DFT results

Q: What does DFT (PBEsol) give for Al3YN4 (space group Cm) (remark: without LO-TO splitting)?
A: The highest-frequency Γ mode without LO–TO splitting is 731 cm-1.

Task: estimate the MACE-MPA-0 (machine-learned potential) result for TiAl2Ba3O8 (space group Cm) (remark: without LO-TO splitting).
Answer: highest-frequency Γ mode without LO–TO splitting 747 cm-1

Task: estimate the DFT-LDA result for ordered Hg0.5Zn0.5S (space group P3m1) (remark: without LO-TO splitting).
Answer: highest-frequency Γ mode without LO–TO splitting 338 cm-1

Task: estimate the MACE-MPA-0 (machine-learned potential) result for CuAu-ordered GaAs0.5Sb0.5 (under biaxial strain of +2.4% in the (001) plane, other dimensions fixed) (remark: without LO-TO splitting).
Answer: highest-frequency Γ mode without LO–TO splitting 212 cm-1

Task: estimate the PET-OMat-S (machine-learned potential) result for LiScCoH5 (space group P4/nmm) (+3% biaxial strain in the (001) plane, other dimensions held) (remark: without LO-TO splitting).
Answer: highest-frequency Γ mode without LO–TO splitting 1736 cm-1

Task: estimate the PET-OMAD-S (machine-learned potential) result for zinc-blende aluminum monophosphide (space group F-43m) (+1.12% shear, axes [110] and [001]) (remark: without LO-TO splitting).
Answer: highest-frequency Γ mode without LO–TO splitting 433 cm-1
Experiment gives unstrained AlP (F-43m) a zone-centre TO phonon of 440.3 cm⁻¹.

Q: What does SevenNet-0 (machine-learned potential) give for Ti3SiSe8 (space group C2/m) (remark: without LO-TO splitting)?
A: The highest-frequency Γ mode without LO–TO splitting is 360 cm-1.

Task: estimate the PET-OMat-S (machine-learned potential) result for AuCuMn2As2 (space group P-4m2) (remark: without LO-TO splitting).
Answer: highest-frequency Γ mode without LO–TO splitting 208 cm-1

Task: estimate the DFT (r2SCAN) result for CaF2-type cobalt disilicide (remark: without LO-TO splitting).
Answer: highest-frequency Γ mode without LO–TO splitting 351 cm-1

Task: estimate the SevenNet-l3i5 (machine-learned potential) result for Ti2Al3 (space group R-3m) (remark: without LO-TO splitting).
Answer: highest-frequency Γ mode without LO–TO splitting 346 cm-1

Task: estimate the PBE+D3(BJ) result for ordered Zn0.5Hg0.5I2 (space group P-4m2) (under biaxial strain of +2.4% in the (001) plane, other dimensions fixed) (remark: without LO-TO splitting).
Answer: highest-frequency Γ mode without LO–TO splitting 184 cm-1

Task: estimate the PBE+D3(BJ) result for β-indium(II) selenide (under biaxial strain of -4.5% in the (0001) plane, other dimensions fixed) (remark: without LO-TO splitting).
Answer: highest-frequency Γ mode without LO–TO splitting 243 cm-1
Experimentally, unstrained InSe (P63/mmc) has a highest zone-centre phonon of 227 cm⁻¹ (micro-Raman at room temperature).